{"compound": "Sr2CaBi2", "space_group": "Cmc21", "system": "+1% biaxial strain in the (001) plane", "method": "PBEsol", "longest Bi bond length in the first coordination shell [Å]": 3.770, "lattice strain perpendicular to the (001) planes [%]": -1.848}
{"compound": "Li4FeN2 (lithium nitridoferrate(II))", "space_group": "Immm", "method": "r²SCAN", "DOS within ~0.2 eV of EF [states/eV per atom]": 0.351, "spin polarization near EF [%]": 61.92, "maximum local spin moment [Bohr magnetons]": 2.289, "Poisson's ratio from the Hill-averaged bulk and shear moduli": 0.261, "isotropic aggregate VP [km s⁻¹]": 6.464, "S-wave velocity of the polycrystalline material [km s⁻¹]": 3.675}
{"compound": "CsRbAgP", "space_group": "P2_1/m", "method": "revM11", "calculated lowest direct band-gap energy E_dir [eV]": 5.927}
{"compound": "C2H7ClN4O4Te", "space_group": "P-1", "method": "MACE-MPA-0+D3(BJ) (machine-learned potential)", "bulk modulus K [GPa]": 20}
{"compound": "Cs2NaFeI6", "space_group": "P-3m1", "method": "PET-OMat-S (machine-learned potential)", "bulk modulus K [GPa]": 5}
{"compound": "Mg2BeHg9S6Te6", "space_group": "Cm", "method": "MS-B86bl", "remark": "doubtful: it includes the strain energy of another functional's geometry", "formation enthalpy [eV/atom]": -0.3}
{"compound": "Ba2ReNiO6", "space_group": "Fm-3m", "system": "on the lattice of Ba2UNiO6", "experimental value": "unstrained Ba2ReNiO6 (Fm-3m): saturation moment per atom = 0.1 μB", "method": "r²SCAN", "net spin moment [μB/atom]": 0.3}
{"compound": "AcInOS2", "space_group": "P4/nmm", "method": "PBEsol", "formation enthalpy [eV/atom]": -1.9}
{"compound": "BaSr2SnO", "space_group": "P4/mmm", "method": "PBEsol", "Hill shear modulus [GPa]": 33.41, "VRH Young's modulus [GPa]": 80.66, "c11 [GPa]": 83.98, "c12 [GPa]": 31.13, "c13 [GPa]": 22.04, "c33 [GPa]": 94.58}
{"compound": "CrPt3", "space_group": "I4/mmm", "system": "spins 90° spiral", "experimental value": "CrPt3 (Cu3Au type, Pm-3m): saturation moment per atom = 0.545 μB (0 K, ordered state)", "method": "PBEsol", "net spin moment [μB/atom]": 0.0}
{"compound": "InAl2P3", "space_group": "C2/m", "system": "at 0.5 GPa", "method": "LDA", "remark": "doubtful", "effective mass of electrons [m₀]": 0.23}
{"compound": "Ti2GaN", "space_group": "P63/mmc", "system": "-0.8% uniaxial strain along [1-100]", "method": "PET-MAD-S 1.6 (machine-learned potential)", "strain energy [meV per atom]": 0.634, "σ (uniaxial, tension positive) [GPa]": -1.935}
{"compound": "GaBN2", "space_group": "P-6m2", "system": "at 1 GPa", "method": "r²SCAN+D4", "volume [A^3/atom]": 12}
{"compound": "CsMg3CdP3", "space_group": "Pmm2", "method": "MACE-MPA-0 (machine-learned potential)", "formation enthalpy [eV/atom]": -0.5}
{"compound": "Mn2FeCoO4", "space_group": "I-4", "method": "PBEsol", "remark": "not the ground state", "DOS within ~0.2 eV of EF [states/eV per atom]": 0.952, "spin polarization near EF [%]": -16.89, "maximum local spin moment [Bohr magnetons]": 3.634}
{"compound": "ilmenite-type zinc metatitanate", "space_group": "R-3", "experimental value": "a = 5.08, c = 13.933 Å (ilmenite), density = 5.16 g/cm³", "method": "HSE06", "a-axis lattice constant [Å]": 5.073, "lattice parameter c [Å]": 13.93, "ρ_calc [g cm⁻³]": 5.174, "average nearest-neighbor distance ⟨dNN⟩ [Å]": 1.900, "shortest O nearest-neighbour distance [Å]": 1.867, "longest O bond length in the first coordination shell [Å]": 2.245}
{"compound": "A-type plutonium sesquioxide", "system": "+3.6% uniaxial strain along [11-20]", "method": "PBEsol+U", "net spin moment [μB/atom]": 2.0}
{"compound": "Hf6PdSn", "space_group": "P3", "method": "PET-OMAD-S (machine-learned potential)", "c44 [GPa]": 59.48, "Poisson's ratio from the Hill-averaged bulk and shear moduli": 0.311, "isotropic aggregate VP [km s⁻¹]": 3.672, "S-wave velocity of the polycrystalline material [km s⁻¹]": 1.921, "Debye temperature from elastic constants [K]": 234.8}
{"compound": "HgSnN2", "space_group": "I-42d", "method": "MACE-MPA-0 (machine-learned potential)", "Hill shear modulus [GPa]": 33.99, "VRH Young's modulus [GPa]": 92.51, "c11 [GPa]": 137.1, "c12 [GPa]": 97.35, "c13 [GPa]": 97.36, "c33 [GPa]": 139.6}
{"compound": "Ag2CuIn2", "space_group": "C2/m", "system": "+3% biaxial strain in the (010) plane, other dimensions held", "method": "OFR2", "calculated band-gap energy [eV]": 0.0}
{"compound": "Ta7Cr", "space_group": "R-3m", "method": "r²SCAN", "DOS within ~0.2 eV of EF [states/eV per atom]": 1.183}
{"compound": "Ga5AlN4P2", "space_group": "R3", "method": "RPA@r²SCAN", "formation enthalpy [eV/atom]": -0.5}
{"compound": "MnCo3Pd", "space_group": "Imm2", "system": "-2.4% biaxial strain in the (010) plane", "method": "PBEsol", "remark": "doubtful", "longest Mn bond length in the first coordination shell [Å]": 2.530, "lattice strain perpendicular to the (010) planes [%]": 2.827}
{"compound": "In5AlP3Sb3", "space_group": "P3m1", "method": "r²SCAN", "formation enthalpy [eV/atom]": -0.3}
{"compound": "Co7Rh", "space_group": "I4/mmm", "method": "r²SCAN", "formation enthalpy [eV/atom]": 0.0}
{"compound": "TiCo2Ge", "space_group": "P4/mmm", "method": "RPA@PBEsol", "remark": "doubtful: it includes the strain energy of another functional's geometry", "ΔE vs. Fm-3m order [meV per atom]": 202.0}
{"compound": "Na4Si3Ge", "space_group": "Pmm2", "method": "PET-OMAD-S (machine-learned potential)", "remark": "without LO-TO splitting", "maximum zone-center phonon frequency (no LO-TO splitting) [1/cm]": 437}
{"compound": "AgNi2IO6", "space_group": "R3", "system": "-1% biaxial strain in the (0001) plane", "method": "PET-OMat-S (machine-learned potential)", "remark": "not the ground state", "volume [A^3/atom]": 12}
{"compound": "LaCrO4 (lanthanum chromate(V))", "space_group": "I4_1/a", "system": "spins alternating (001) planes", "method": "vdW-DF-cx", "DOS within ~0.4 eV of EF [states/eV per atom]": 0.409, "maximum local spin moment [Bohr magnetons]": 0.838}
{"compound": "Hf2B3", "space_group": "Cmcm", "method": "PBEsol", "remark": "doubtful: two programs disagree under PBEsol", "absorption index k at 589 nm": 2.479, "absorption index k at 193 nm": 1.955}
{"compound": "KAcCl4", "space_group": "P4/mmm", "method": "r²SCAN", "calculated band-gap energy [eV]": 5.1}
{"compound": "Na2LiFeH6", "space_group": "P-3m1", "system": "spins up-up-down", "method": "r²SCAN", "net spin moment [μB/atom]": 0.0}